DFT results

[r²SCAN] ZrPtGe [F-43m], (001) biaxial strain, ε_∥ = -4.5%, ε_⊥ = 0: average nearest-neighbor distance = 2.592 Å, minimum first-shell distance around Pt = 2.592 Å, maximum first-shell Pt–neighbour separation r_max = 2.592 Å
[PBEsol] C15 CaAl2 [Fd-3m]: average volume per atom = 20.8 A^3/atom [experiment: volume 21.49 Å³/atom (diffraction)]
[PBEsol] YAgSi [P6_3mc]: DOS near E_F (about ±0.2 eV) = 0.181 states/eV per atom, isotropic shear modulus μ (Hill approximation) = 56.55 GPa, Hill-averaged Young's modulus = 142.2 GPa, second-order elastic constant C11 = 189.2 GPa, second-order elastic constant C12 = 80.23 GPa, second-order elastic constant C13 = 61.19 GPa
[PET-OMat-S (machine-learned potential)] ZrGeSiN4 [Imma]: wavenumber of the lowest-lying optical phonon at the Brillouin zone centre (negative if imaginary) = -85.31 cm-1
[PBEsol] TaNi2Ga [Fm-3m] (remark: without LO-TO splitting): ω_max(Γ) = 198 cm-1
[PBEsol] SnZn3SSe3 [Pmm2]: wavenumber of the lowest-lying optical phonon at the Brillouin zone centre (negative if imaginary) = 11.34 cm-1
[PET-OMat-S (machine-learned potential)] Cd4STe3 [Amm2]: enthalpy of formation = -0.48 eV/atom
[PBEsol] Ca2Os2Ge2C [C2/m]: wavenumber of the lowest-lying optical phonon at the Brillouin zone centre (negative if imaginary) = 104.1 cm-1
[r²SCAN+D3(BJ)-ATM] LaAgOSe [P4/nmm]: static dielectric constant = 20.6
[PBEsol] HfTiTaSn [P4mm] (remark: without LO-TO splitting): ω_max(Γ) = 242 cm-1
[rVV10] NbPt2 [Immm], +1.6% biaxial strain in the (001) plane: DOS near E_F (about ±0.2 eV) = 0.654 states/eV per atom, ⟨v_F⟩ = 5.386 10⁵ m/s, E(ε) − E(0) = 10.63 meV atom⁻¹, average in-plane stress (tensile positive) = 6.323 GPa
[r²SCAN] rhombohedral BaBiO3 [R-3], uniaxial strain ∥ [0001]: +0.8%: wavenumber of the lowest-lying optical phonon at the Brillouin zone centre (negative if imaginary) = -35.54 cm-1
[rVV10] LaFI2 [P63/mmc]: enthalpy of formation = -2.77 eV/atom
[PET-MAD-S 1.6 (machine-learned potential)] Ti4C3 [Cmmm]: enthalpy of formation = -0.98 eV/atom
[SevenNet-0 (machine-learned potential)] TiNbGa2As2 [P4mm]: second-order elastic constant C44 = 34.67 GPa, VRH Poisson's ratio = 0.345, longitudinal wave velocity of the polycrystalline aggregate = 5.257 km/s, polycrystalline transverse sound velocity = 2.557 km/s, Debye temperature from elastic wave velocities = 333.0 K
[r²SCAN] high-temperature tetragonal NbPO5: calculated density = 3.983 g/cm³, average nearest-neighbor distance = 1.594 Å, cell length a = 6.436 Å, lattice parameter c = 4.104 Å, mean distance between the phosphorus site and the 4 closest atoms = 1.528 Å